Simulation summary

Compound & Symmetry & System & Functional & Remark & Result & lab value \\
\hline
VRh3 & Pm-3m & +0.8% uniaxial strain along [001] & LAK & - & density of electronic states g(E) within roughly 0.2 eV on either side of the Fermi level 0.533 states/eV per atom; average electron speed at the Fermi level 5.213 10⁵ m/s & - \\
LiPdIn$_2$ & Fm-3m, cubic & - & WC & - & density of electronic states g(E) within roughly 0.2 eV on either side of the Fermi level 0.273 states/eV per atom; average electron speed at the Fermi level 10.42 10⁵ m/s & - \\
Fe$_2$CoNi & P4/mmm, tetragonal & +1% biaxial strain in (001), no Poisson relaxation & r2SCAN & - & density of electronic states g(E) within roughly 0.2 eV on either side of the Fermi level 0.847 states/eV per atom; average electron speed at the Fermi level 3.463 10⁵ m/s; spin polarization near the Fermi level -69.47 %; largest atomic spin magnetic moment 3.284 μB & - \\
HfV$_2$O$_6$ & P-3m1, trigonal & - & r2SCAN & - & density of electronic states g(E) within roughly 0.2 eV on either side of the Fermi level 0.521 states/eV per atom; spin polarization near the Fermi level 100 %; largest atomic spin magnetic moment 1.197 μB & - \\
SnSeTe & P-3m1, trigonal & - & r2SCAN+D3(BJ) & - & density of electronic states g(E) within roughly 0.2 eV on either side of the Fermi level 0.428 states/eV per atom & - \\
cubic fluorite SnO$_2$ & - & - & PBE & doubtful & density of electronic states g(E) within roughly 0.2 eV on either side of the Fermi level 0.010 states/eV per atom; ΔE relative to C2/c 0.050 meV/atom & - \\
IrAgCu$_4$ & Pm, monoclinic & - & PBE & - & density of electronic states g(E) within roughly 0.2 eV on either side of the Fermi level 0.550 states/eV per atom & - \\
HfN & P6$_3$/mmc, hexagonal & initial structure: P63/mmc & PBEsol & - & density of electronic states g(E) within roughly 0.2 eV on either side of the Fermi level 0.253 states/eV per atom & - \\
Li2 Mo1 O6 Ti1 & P4/mmm & pressurized to 5 GPa & r2SCAN & doubtful & density of electronic states g(E) within roughly 0.2 eV on either side of the Fermi level 0.042 states/eV per atom & - \\
ω-Nb & P6/mmm & - & PBE & doubtful: the k-mesh, or the interpolation on it, may be too coarse & density of electronic states g(E) within roughly 0.2 eV on either side of the Fermi level 0.998 states/eV per atom & - \\
TiSi & Cmmm & - & PBE & - & density of electronic states g(E) within roughly 0.2 eV on either side of the Fermi level 0.595 states/eV per atom & - \\
PdAu$_2$In$_3$ & P3m1, trigonal & - & PBE & doubtful & density of electronic states g(E) within roughly 0.2 eV on either side of the Fermi level 0.312 states/eV per atom & - \\
AuLi2AsTe4 & P-42m & -0.8% biaxial strain in the (110) plane & PBE+D4 & - & density of electronic states g(E) within roughly 0.2 eV on either side of the Fermi level 0.437 states/eV per atom; strain energy 0.311 meV/atom; average in-plane normal stress (+ tensile, − compressive) -0.163 GPa & - \\
CoAgTe$_4$ & P2/m, monoclinic & -0.75% isotropic strain within the (001) plane & LDA & - & density of electronic states g(E) within roughly 0.2 eV on either side of the Fermi level 0.596 states/eV per atom & - \\
Ba$_3$Al$_2$Pb$_2$ & Immm, orthorhombic & same cell size and shape as Ba$_3$Al$_2$Sn$_2$ & PBEsol & - & density of electronic states g(E) within roughly 0.2 eV on either side of the Fermi level 0.385 states/eV per atom & - \\
HfZr$_2$Nb$_2$N$_5$ & Cm, monoclinic & - & PBEsol & - & density of electronic states g(E) within roughly 0.2 eV on either side of the Fermi level 0.315 states/eV per atom & - \\
Mn$_2$FePtNi$_4$ & Pmm2, orthorhombic & +3% biaxial strain in (010), no Poisson relaxation & PBEsol & - & density of electronic states g(E) within roughly 0.2 eV on either side of the Fermi level 1.190 states/eV per atom; spin polarization near the Fermi level 8.00 %; largest atomic spin magnetic moment 3.308 μB; average in-plane normal stress (+ tensile, − compressive) 10.39 GPa & - \\
InGaNAs & R3m, rhombohedral & at p = 2 GPa & LDA & - & density of electronic states g(E) within roughly 0.2 eV on either side of the Fermi level 0.110 states/eV per atom & - \\
NiAg$_2$Al$_5$ & Pmm2, orthorhombic & +1.2% isotropic strain within the (001) plane & r2SCAN & - & density of electronic states g(E) within roughly 0.2 eV on either side of the Fermi level 0.305 states/eV per atom & - \\
Mo$_6$AlSi & Pm-3, cubic & - & LDA & - & density of electronic states g(E) within roughly 0.2 eV on either side of the Fermi level 0.515 states/eV per atom & - \\
BiCoO2S & Pmm2 & - & rev-vdW-DF2 & not the ground state & density of electronic states g(E) within roughly 0.2 eV on either side of the Fermi level 0.447 states/eV per atom; spin polarization near the Fermi level -38.04 %; largest atomic spin magnetic moment 1.730 μB & - \\
Ni$_2$InBi & Immm, orthorhombic & same cell size and shape as Ni$_2$InSb & SCAN & - & density of electronic states g(E) within roughly 0.2 eV on either side of the Fermi level 0.532 states/eV per atom; average electron speed at the Fermi level 5.262 10⁵ m/s & - \\
cubic NbC & - & same cell size and shape as NbN & PBE & - & density of electronic states g(E) within roughly 0.2 eV on either side of the Fermi level 0.353 states/eV per atom; average electron speed at the Fermi level 8.293 10⁵ m/s; VRH shear modulus G 225.8 GPa; Young's modulus (Voigt–Reuss–Hill average) 560.1 GPa; elastic constant C$_{11}$ 791.8 GPa; elastic constant C$_{12}$ 143.0 GPa & unstrained NbC (B1, Fm-3m): shear modulus = 188 GPa (300 K); unstrained NbC (Fm-3m): Young's modulus = 488 GPa (room-temperature experiment of Brown et al. 1966); unstrained NbC (rock salt, Fm-3m): C11 = 620 GPa (single crystal), C12 = 200 GPa (single crystal) \\
Pb2MgSn2Te5 & P4mm & - & r2SCAN & doubtful & density of electronic states g(E) within roughly 0.2 eV on either side of the Fermi level 0.241 states/eV per atom & - \\